Measurements on Cr3Se4 (C2/m) find b = 3.607 Å (diffraction, on the paper's own axes). Measurements on unstrained Cr3Se4 (monoclinic, NiAs-related, C2/m) find a density of 5.818 g/cm³ (X-ray density, X-ray diffraction). We ran GGA-PBE on monoclinic Cr₃Se₄ (under uniaxial strain of -2% in the [010] direction) and found that its lattice parameter a is 13.39 angstrom, its b is 3.600 angstrom, its cell length c is 6.468 angstrom, its volumetric mass density is 5.647 g/cm3, its average nearest-neighbor distance is 2.539 angstrom and its shortest Se nearest-neighbour distance is 2.494 angstrom. We ran GGA-PBEsol on PdNi6AgIn4 [Pmm2] (+2.25% biaxial strain in the (001) plane) and found that its electronic density of states near the Fermi level (within about 0.4 eV) is 0.791 states/eV per atom. When magnesium germanium nitride [R3m] is calculated with GGA-PBEsol, the Voigt–Reuss–Hill shear modulus is 70.08 GPa, the E_VRH is 180.1 GPa, the c11 is 261.1 GPa, the c12 is 94.09 GPa and the c13 is 60.00 GPa. We ran MACE-MPA-0 (machine-learned potential) on Cs₂TaNbO₆ [Fm3̄m] and found that its bulk modulus is 166 GPa. We ran PBE+U on Cr3Ag2Se6O18 [P-1] and found that its volume per atom is 15.5 Å3/atom. When LiCuS [F4̄3m] (under an applied pressure of 12 GPa) is calculated with r²SCAN+D3(BJ), the εs is 8.4. When a sheet of HgZnBr4 is calculated with MS2, the computed electronic band gap is 2.31 eV. When Fe₂CoNi [Cmmm] is calculated with GGA-PBE, the magnetic moment is 1.84 Bohr magnetons per atom. We ran GGA-PBE on SrMg2Bi2 [P-3m1] and found that its electron effective mass is 0.03 m₀. We ran GGA-PBE on SiO2 [Pna21] (+1.5% shear strain between [100] and [010]) and found that its average nearest-neighbor distance is 1.626 angstrom, its shortest Si nearest-neighbour distance is 1.625 angstrom and its first-shell Si bond distance (max.) is 1.627 angstrom. We ran GGA-PBE on NiPt₆Ga [P4/mmm] (remark: doubtful: it includes the strain energy of another functional's geometry) and found that its E_form is -0.19 eV/atom. When ScInSiGeO₇ [P1] is calculated with r²SCAN, the volume per atom is 12.3 Å3/atom. We ran BLYP on VNb₂TaO₈ [P2/m] and found that its magnetic moment is 0.20 Bohr magnetons per atom. We ran MS2 on CoPt₂NiAl₄ [Pm] (remark: doubtful: it includes the strain energy of another functional's geometry) and found that its E_form is -0.73 eV/atom. When CaCu₅ [P6/mmm] is calculated with GGA-PBEsol, the DOS at the Fermi level is 0.426 states/eV per atom. In the lab, SiC (3C (zinc blende), F-43m) at ambient pressure shows a highest zone-centre phonon of 797.5 cm⁻¹ (292 K, FTIR reflectance). We ran GGA-PBE on 3C-SiC [F-43m] (at 4 GPa) (remark: without LO-TO splitting) and found that its highest-frequency Γ mode without LO–TO splitting is 791 cm-1. We ran rev-vdW-DF2 on TaNbS₂Te₂ [P3m1] and found that its volume per atom is 23.2 Å3/atom. When Na₃Ag₃O₂I₂ [P4̄m2] is calculated with GGA-PBEsol, the min. optical phonon freq. at Γ (imag. as negative) is 46.72 cm-1. When Na4SnO4 [P-1] is calculated with GGA-PBE, the electron effective mass is 0.38 m₀. We ran GGA-PBEsol on GaFe₃O₆ [R3] and found that its volume per atom is 9.7 Å3/atom. We ran GGA-PBE on tetragonal SZO (under uniaxial strain of -0.8% in the [001] direction) and found that its electron effective mass is 0.68 m₀. We ran GGA-PBEsol on Fe₂Ni [Fm3̄m] and found that its E_form is 0.56 eV/atom. We ran GFN1-xTB (tight binding) on B₄AlNAs₄ [R3m] and found that its c13 is 50.65 GPa, its c33 is 329.2 GPa, its c44 is 77.49 GPa, its ν_VRH is 0.212, its vL (polycrystal) is 7.516 km/s and its polycrystalline transverse sound velocity is 4.543 km/s. In the lab, MnNi3 (Pm-3m) shows a volume of 11.60 Å³/atom (diffraction). We ran SevenNet-l3i5 (machine-learned potential) on L12 MnNi3 [Pm-3m] and found that its volume per atom is 11.3 Å3/atom.